Compound  Space group  experimental value  Theory  Result
ScTaB4  Immm  -  RPA@r2SCAN  heat of formation -0.9 eV/atom
SiC  P-6m2  SiC (R3m): volume 10.36 Å³/atom (diffraction)  rev-vdW-DF2  volume per atom 14 Å³/atom